When Ba2HfO4 (I4/mmm) is calculated with PET-MAD-S 1.6 (machine-learned potential), the volume is 17 Å³/atom. When TaMnCoAl (F-43m) is calculated with PET-OMat-S (machine-learned potential), the bulk modulus is 207 GPa. When Zr₄GeAlC₂ (P6̄m2, no. 187) is calculated with LAK, the density of states within about 0.2 eV of the Fermi level is 0.355 states/eV per atom. When TaVO₄ (Cmmm, no. 65) (+1.6% biaxial strain in the (001) plane) is calculated with PBE, the lattice constant a is 6.723 Å, the lattice constant b is 6.849 Å, the lattice constant c is 3.006 Å, the density is 7.100 g/cm³, the mean distance to the nearest neighbour is 2.013 Å and the shortest distance from Ta to its first shell of neighbours is 2.010 Å. We ran PBEsol+U on Pb2ZrTiO6 (P4mm) and found that its energy relative to the Pmm2 structure is -8.92 meV/atom. We ran r2SCAN on a 2D form of In₄TeSeS₂ (-1% uniaxial strain in its plane, at right angles to a shortest lattice vector) and found that its lattice constant a is 4.052 Å, its lattice constant b is 6.883 Å, its mean distance to the nearest neighbour is 2.585 Å, its height between the outermost atoms is 5.624 Å, its shortest distance from Te to its first shell of neighbours is 2.808 Å and its longest distance from Te to its first shell of neighbours is 2.815 Å. We ran r2SCAN on ZrTiN2 (P-6m2) (started as P3m1) (remark: doubtful) and found that its mean Fermi velocity is 4.174 10⁵ m/s. When In6P3As2Sb (P-4m2) (at 4 GPa) is calculated with GFN1-xTB (tight binding), the volume is 27 Å³/atom. When C40 VSi₂ is calculated with PBE, the volume is 13 Å³/atom. Experiment gives it a volume of 12.82 Å³/atom (diffraction). We ran PBE on In5AlN6 (P3m1) (+0.75% biaxial strain in the (0001) plane) and found that its strain normal to the (0001) plane is -0.513 %. When AuGaSe₂ (P3m1, no. 156) (on the lattice of AuScSe2) is calculated with PBE+D3(BJ), the mean distance to the nearest neighbour is 2.469 Å and the mean distance from the Ga site to its 7 nearest neighbours is 3.024 Å. We ran LDA on zinc-blende GaSb (F-43m) (+1.5% uniaxial strain along [111]) and found that its lattice constant a is 6.063 Å, its density is 5.707 g/cm³, its mean distance to the nearest neighbour is 2.621 Å, its shortest distance from Sb to its first shell of neighbours is 2.621 Å, its longest distance from Sb to its first shell of neighbours is 2.639 Å and its mean transverse strain is -0.281 %. In the lab, unstrained GaSb (F-43m) shows a = 6.095 Å (298 K) and a density of 5.619 g/cm³ (single crystal, 293 K). We ran PBEsol on MnCoPdNi (Pmmm) (+0.5% biaxial strain in the (001) plane) (remark: doubtful) and found that its mean Fermi velocity is 2.394 10⁵ m/s. We ran PBE on Cs₃CeBr₆ (Fm3̄m, no. 225) (at 1.5 GPa) and found that its largest spin moment on one atom is 0.944 μB. We ran MACE-MPA-0 (machine-learned potential) on NiO (R-3m) and found that its volume is 10 Å³/atom. When NiO (Fm-3m) is measured, the volume is 9.11 Å³/atom (diffraction). We ran PBE0@PBE on SiGe (Cc, no. 9) and found that its calculated band gap is 1.6 eV. Experimentally, Si0.5Ge0.5 (alloy, amorphous) has an optical gap of 1.43 eV (film, hydrogenated a-Si,Ge:H, about 50 at.% Ge, magnetron sputtered, Tauc plot). We ran PBEsol on BaSr2Zr3O9 (P4/mmm) and found that its electron effective mass is 0.48 m_e. When Ta₂NbC₃ (C2/m, no. 12) (+2.4% uniaxial strain along [001]) is calculated with PBE, the density of states within about 0.4 eV of the Fermi level is 0.340 states/eV per atom, the energy relative to the unstrained cell is 9.206 meV/atom and the uniaxial stress, positive in tension is 11.26 GPa. When Hf₃Ta₃Al₆C₁₀ (P3m1, no. 156) (at 10 GPa) is calculated with r2SCAN, the density of states within about 0.4 eV of the Fermi level is 0.177 states/eV per atom. We ran MACE-MPA-0 (machine-learned potential) on a 2D form of Pd₅AlI₂ (+1.5% uniaxial strain in its plane, at right angles to a shortest lattice vector, other dimensions held) and found that its energy relative to the unstrained cell is 1.040 meV/atom and its uniaxial stress, positive in tension is 1.051 N/m. When BaSrNI (R3m, no. 160) is calculated with WC, the volume is 28 Å³/atom. When Y₂ScGaN₄ (R3m, no. 160) is calculated with PET-OMat-S+D3(BJ) (machine-learned potential), the elastic constant C44 is 78.75 GPa. When MgZn4O5 (R3m) is calculated with LDA, the electron effective mass is 0.17 m_e. We ran PBE on zinc-blende GaAs (+4.5% uniaxial strain along [110], other dimensions held) and found that its mean distance to the nearest neighbour is 2.505 Å, its shortest distance from As to its first shell of neighbours is 2.505 Å and its longest distance from As to its first shell of neighbours is 2.548 Å.